Compound	Symmetry	Method	Cell volume per atom [A^3/atom]	measured
MnCuSI	Cc	HSE06	25.7	-
CsMnBr3	P63/mmc	r2SCAN+rVV10	31.6	volume 32.76 Å³/atom (diffraction)